K2NiS2 (Cmc2_1) / r2SCAN+rVV10 / volume: 22.8 Å³/atom
CaGeSe2 (Pm) / r2SCAN+rVV10 / hole mass in the heaviest direction: 0.63 mₑ / holes' distance to the next band at their edge: 2.04 eV / electrons' least distance to the next band, among the states near their edge: 0.47 eV / holes' least distance to the next band, among the states near their edge: 1.92 eV / distance from the electrons' edge to the other spin's: 0.00 eV / distance from the holes' edge to the other spin's: 0.00 eV
Mg2CuZn3 (P6_3/mmc) / r2SCAN, from the optical spectrum / plasma energy of the free electrons: 6.53 eV
As8O13 (R3m) / HSE06 / calculated least direct gap: 5.42 eV
K4ZrTe3Se (Pnma) / r2SCAN / density: 3.23 g/cm³ / energy above competing phases: 11 meV/atom / cohesive energy: 3.37 eV/atom
vanadium dioxide fluoride (Pna2_1) / r2SCAN+rVV10 (remark: without LO-TO splitting) / top optical phonon: 1057 cm-1
rock-salt lutetium monotelluride (Fm-3m) / r2SCAN+rVV10 / least plasma energy over polarisations: 6.21 eV / share of sunlight that a flat surface absorbs: 40 % / plasmonic quality −ε1/ε2 at 633 nm: 0.72 / reflectance at 633 nm: 52 % / transmittance of daylight through a film 10 nm thick: 63 % / contrast of the reflectance between polarisations at 633 nm: 0 points
Ca2BCF3 (P4/nbm) / r2SCAN+rVV10 / energy of formation: -2.91 eV/atom
Ta6Cu4Ga3 (P212121) / r2SCAN, from the Fermi surface / mean plasma frequency: 1.30 eV
K8Li6Be6GeF30 (P3) / HSE06 / calculated least direct gap: 8.35 eV
BaPtI6 (C2/c) / HSE06 / calculated band gap: 1.49 eV
Na4AuHg (I422) / PBEsol / net moment: 0.00 μB/atom
AlTeBr3Cl4 (R3) / r2SCAN+D4 / energy of formation: -1.07 eV/atom
ZnGa2SiP4 (I-42m) / r2SCAN+rVV10 / density: 3.81 g/cm³ / energy above competing phases: 1 meV/atom / cohesive energy: 3.80 eV/atom
defect chalcopyrite mercury gallium sulfide (I-4) / DD-r2SCANH with spin-orbit coupling / calculated band gap: 3.05 eV; vs measured: band gap 2.84 eV
SrPo6Te2 (P2_1) / r2SCAN / density: 7.65 g/cm³ / energy above competing phases: 44 meV/atom / cohesive energy: 2.58 eV/atom